We ran PET-OMat-S (machine-learned potential) on BaEu2Cu6Al3 (space group C2/m) (+3.6% biaxial strain in the (010) plane) and found that its energy difference ΔE with respect to the unstrained lattice is 16.07 meV/atom and its average in-plane normal stress (+ tensile, − compressive) is 3.089 GPa. When BeZn3Se2Te2 (space group Pmm2) is calculated with AM05, the onset of the high-absorption region (α ≥ 10/μm) is 2.513 eV, the reflectance R at λ = 589 nm is 27.93 %, the index of refraction n for 589 nm light is 3.234, the 589 nm extinction coefficient is 0.155, the index of refraction n for 193 nm light is 1.676 and the 193 nm extinction coefficient is 2.493. When Pr2ZrO2 (space group I4/mmm) is calculated with DFT-PBEsol (remark: doubtful: the cells may be in different spin or electronic states, so their differences needn't come from the stated change), the density of states within about 0.2 eV of the Fermi energy is 2.919 states/eV per atom. When N (space group Immm) is calculated with TASK, the effective mass of electrons is 1.70 m₀. When Zr4Ti2WBi (space group Amm2) is calculated with DFT-HSE06, the average volume per atom is 20.7 A^3/atom. We ran vdW-DF2 on WCrNi6 (space group Pmm2) (-1% uniaxial strain along [010]) and found that its density of states within about 0.4 eV of the Fermi energy is 0.910 states/eV per atom and its highest spin magnetic moment among all atomic sites is 1.134 Bohr magnetons. When Mg2Pd6B (space group Fm-3m) is calculated with SevenNet-l3i5 (machine-learned potential), the average volume per atom is 15.0 A^3/atom. When wolframite-type MgWO4 (space group P2/c) is calculated with r2SCAN+rVV10, the calculated minimum direct band gap is 3.659 eV. In the lab, it shows an optical gap of 4.17 eV (at an unstated temperature, by ultraviolet–visible spectroscopy, on a sample made by solid-state reaction).